DFT results

| crystal | space group | case | functional | result | observed |
|---|---|---|---|---|---|
| Mg₃MoP₄ | Pmn2₁ | +1% [100] uniaxial strain | optB86b-vdW | calculated E_g (direct) 0.982 eV | - |
| Pb₂Ge₂STe₃ | R3m | under biaxial strain of +2.4% in the (0001) plane | HLE17 | calculated E_g (direct) 1.347 eV | - |
| SnSe₂O₆ | P2₁/c | under biaxial strain of +2.4% in the (100) plane, other dimensions fixed | r²SCANh | calculated E_g (direct) 4.840 eV | - |
| Ti₃Si₄C₇ | R3m | under biaxial strain of +2% in the (101̄0) plane | HSE06 | calculated E_g (direct) 1.941 eV; E_strained − E_unstrained 12.28 meV per atom; average in-plane stress (σ_xx + σ_yy)/2 (tensile > 0) 8.415 GPa | - |
| Mg₂HfO₄ | C2/m | - | QSGW | calculated E_g (direct) 7.225 eV | - |
| KBaOH | P4/nmm | - | GGA-PBEsol | calculated E_g (direct) 0.795 eV | - |
| Cd₄Zn₂SeS₃Te₂ | C2 | under biaxial strain of -3% in the (001) plane | HSE06 | calculated E_g (direct) 1.547 eV; E_strained − E_unstrained 9.352 meV per atom; average in-plane stress (σ_xx + σ_yy)/2 (tensile > 0) -1.898 GPa | - |
| Sr2HgO2Cl2 | C2/m | +0.5% biaxial strain in the (001) plane | B3PW91 | calculated E_g (direct) 5.647 eV | - |
| Au₂WS₄ | I4̄2m | - | DD-r²SCANH | calculated E_g (direct) 2.080 eV | - |
| CdZn₂HgSeTe₃ | Cm | under biaxial strain of +1% in the (001) plane | sX-LDA | calculated E_g (direct) 0.922 eV | - |
| K₂RhO₂F | P3̄m1 | - | BEEF-vdW | calculated E_g (direct) 1.594 eV | - |
| LaAt₃ | Cmcm | - | mTASK | calculated E_g (direct) 2.917 eV | - |
| Ag₂VPO₆ | C2/m | - | r²SCAN-L | calculated E_g (direct) 1.909 eV | - |
| CdS | Pmmn | - | r²SCAN | calculated E_g (direct) 1.616 eV | CdS (greenockite, P63mc): band gap = 2.4 eV |
| ZrTi₂S₂Se₄ | P3m1 | in the ZrSn₂S₂Se₄ lattice | HSE06+D3(BJ) | calculated E_g (direct) 0.732 eV | - |
| zinc-blende beryllia | - | under 8 GPa pressure | B3PW91 | calculated E_g (direct) 10.17 eV | BeO (wurtzite, P63mc) at ambient pressure: band gap = 10.6 eV |